PBEsol predicts that Ti₃Hf₂C₂N₃ (Cm, #8) (-4.5% biaxial strain in the (010) plane, other dimensions held) has a density of states within about 0.2 eV of the Fermi level of 0.281 states/eV per atom, an energy relative to the unstrained cell of 99.44 meV/atom and a mean in-plane stress, positive in tension of -37.22 GPa.
r2SCAN predicts that Sr₂ZrRuO₆ (I4/m, #87) has a density of states within about 0.2 eV of the Fermi level of 0.256 states/eV per atom, a spin polarisation near the Fermi level of -100 % and a largest spin moment on one atom of 1.458 μB.
LDA predicts that CSi₃ (P4̄m2, #115) has a density of states within about 0.2 eV of the Fermi level of 0.141 states/eV per atom.
PBE predicts that B2 LiHg (-0.75% uniaxial strain along [110]) has a density of states within about 0.2 eV of the Fermi level of 0.298 states/eV per atom, a mean Fermi velocity of 12.09 10⁵ m/s, an energy relative to the unstrained cell of 0.148 meV/atom and a uniaxial stress, positive in tension of -0.370 GPa.
LDA (VWN) gives Cu₂NiSn (Amm2, #38) a density of states within about 0.2 eV of the Fermi level of 0.435 states/eV per atom.
LAK predicts that Ru₃Ir₅ (Amm2, #38) (-1.2% biaxial strain in the (001) plane) (remark: doubtful: the k-mesh, or the interpolation on it, may be too coarse) has a density of states within about 0.2 eV of the Fermi level of 0.903 states/eV per atom.
PBE predicts that anti-CdI2-type dititanium monoxide (P3̄m1, #164) has a density of states within about 0.2 eV of the Fermi level of 0.361 states/eV per atom.
LDA gives cubic monostrontium ruthenate (Pm3̄m, #221) (remark: not the ground state) a density of states within about 0.2 eV of the Fermi level of 0.753 states/eV per atom and a spin polarisation near the Fermi level of 12.14 %.
SCAN gives Re₃Mn₃In₂C₂ (P4̄m2, #115) (-4.5% biaxial strain in the (001) plane, other dimensions held) (remark: not the ground state) a density of states within about 0.2 eV of the Fermi level of 0.588 states/eV per atom, a spin polarisation near the Fermi level of -23.24 % and a largest spin moment on one atom of 2.646 μB.
PBE predicts that HfZrNb3CN4 (Imm2) (-1% biaxial strain in the (001) plane) has a density of states within about 0.2 eV of the Fermi level of 0.410 states/eV per atom, an energy relative to the unstrained cell of 3.584 meV/atom and a mean in-plane stress, positive in tension of -4.821 GPa.
LDA predicts that NaSmS₂ (R3̄m, #166) has a density of states within about 0.2 eV of the Fermi level of 2.269 states/eV per atom, a mean Fermi velocity of 0.626 10⁵ m/s, a spin polarisation near the Fermi level of 100 % and a largest spin moment on one atom of 5.157 μB.
PBEsol gives LaInN₂ (P4/mmm, #123) a density of states within about 0.2 eV of the Fermi level of 0.344 states/eV per atom and a mean Fermi velocity of 3.033 10⁵ m/s.
RPBE predicts that CoPt2Si6 (P-3m1) has a density of states within about 0.2 eV of the Fermi level of 0.178 states/eV per atom.
PBE predicts that B2 AuZn (Pm-3m) (at 12 GPa) has a density of states within about 0.2 eV of the Fermi level of 0.227 states/eV per atom and a mean Fermi velocity of 14.93 10⁵ m/s.
PBE predicts that Ru2RhCo (P2/m) has a density of states within about 0.2 eV of the Fermi level of 1.129 states/eV per atom and a mean Fermi velocity of 4.613 10⁵ m/s.
PBEsol gives Pt₅PdGe₂Si (Amm2, #38) (at 9 GPa) a density of states within about 0.2 eV of the Fermi level of 0.208 states/eV per atom.
PBEsol predicts that barringerite (diiron phosphide) has a density of states within about 0.2 eV of the Fermi level of 1.138 states/eV per atom and a largest spin moment on one atom of 2.065 μB. In experiments on it, the ordered moment is 0.92 μB (single crystal, for Fe, 77 K, polarized neutron diffraction at liquid-nitrogen temperature).
LDA predicts that ScPd₄AuZn₂ (R3̄m, #166) has a density of states within about 0.2 eV of the Fermi level of 0.471 states/eV per atom.
optB86b-vdW gives FeB-type hafnium monosilicide a density of states within about 0.2 eV of the Fermi level of 0.202 states/eV per atom.
PBEsol predicts that ordered CdS₀.₈Te₀.₂ (R3̄m, #166) has a density of states within about 0.2 eV of the Fermi level of 0.137 states/eV per atom.
PBEsol gives NbAl (Cmmm, #65) a density of states within about 0.2 eV of the Fermi level of 0.458 states/eV per atom, a mean Fermi velocity of 5.360 10⁵ m/s, a shear modulus (Hill average) of 76.00 GPa, a Young's modulus (Hill average) of 195.3 GPa, a Poisson's ratio (Hill average) of 0.285 and a longitudinal speed of sound in a polycrystal of 6.472 km/s.
PBEsol gives Pt2PdNiSi4 (Pm) (+2% biaxial strain in the (100) plane, other dimensions held) a density of states within about 0.2 eV of the Fermi level of 0.305 states/eV per atom, an energy relative to the unstrained cell of 13.95 meV/atom and a mean in-plane stress, positive in tension of 7.437 GPa.
r2SCAN predicts that Fe₂Pd (I4/mmm, #139) (on the lattice of Fe2Ni) has a density of states within about 0.2 eV of the Fermi level of 1.202 states/eV per atom and a mean Fermi velocity of 3.350 10⁵ m/s.
PBEsol gives NdMn₂Si₂ (I4/mmm, #139) (+2.25% uniaxial strain along [110]) a density of states within about 0.2 eV of the Fermi level of 1.846 states/eV per atom, a spin polarisation near the Fermi level of 64.22 %, a largest spin moment on one atom of 2.876 μB and a uniaxial stress, positive in tension of 3.949 GPa. When unstrained NdMn2Si2 (I4/mmm) is measured, the ordered moment is 2.83 μB (for Nd, 1.6 K, neutron diffraction).
PBEsol gives CdZnSi (P6̄m2, #187) (at 8 GPa) a density of states within about 0.2 eV of the Fermi level of 0.349 states/eV per atom.
r²SCAN+rVV10 predicts that NbWSe4 (P-6m2) (-4.5% uniaxial strain along [1-100], other dimensions held) has a density of states within about 0.2 eV of the Fermi level of 0.443 states/eV per atom, an energy relative to the unstrained cell of 25.33 meV/atom and a uniaxial stress, positive in tension of -8.641 GPa.
PBEsol predicts that ScNbC₂ (R3̄m, #166) (+1% biaxial strain in the (0001) plane, other dimensions held) has a density of states within about 0.2 eV of the Fermi level of 0.163 states/eV per atom, a mean Fermi velocity of 5.259 10⁵ m/s, an energy relative to the unstrained cell of 3.982 meV/atom and a mean in-plane stress, positive in tension of 5.659 GPa.
r2SCAN predicts that GaB3N2Sb2 (Pmm2) has a density of states within about 0.2 eV of the Fermi level of 0.100 states/eV per atom.
PBEsol gives BC8 germanium a density of states within about 0.2 eV of the Fermi level of 0.204 states/eV per atom and an energy relative to the P63/mmc structure of 106.1 meV/atom.
r2SCAN gives a 2D form of CuSnO₂ (+1% uniaxial strain along a shortest lattice vector) (remark: doubtful) a density of states within about 0.2 eV of the Fermi level of 0.211 states/eV per atom.
PBE predicts that metallic silver has a density of states within about 0.2 eV of the Fermi level of 0.274 states/eV per atom, a mean Fermi velocity of 13.96 10⁵ m/s, a shear modulus (Hill average) of 27.51 GPa, a Young's modulus (Hill average) of 74.99 GPa, an elastic constant C11 of 110.8 GPa and an elastic constant C12 of 81.13 GPa. Measurements on Ag (Fm-3m) find a shear modulus of 28 GPa (fcc), a Young's modulus of 80 GPa (fcc, 293 K), a C11 of 120 GPa (fcc, single crystal, 298 K) and a C12 of 93.7 GPa (single crystal, 300 K, adiabatic).
LDA predicts that Y₃InP₄ (Pm3̄m, #221) has a density of states within about 0.2 eV of the Fermi level of 0.231 states/eV per atom, a shear modulus (Hill average) of 51.74 GPa, a Young's modulus (Hill average) of 130.9 GPa, an elastic constant C11 of 212.1 GPa, an elastic constant C12 of 33.43 GPa and an elastic constant C44 of 35.30 GPa.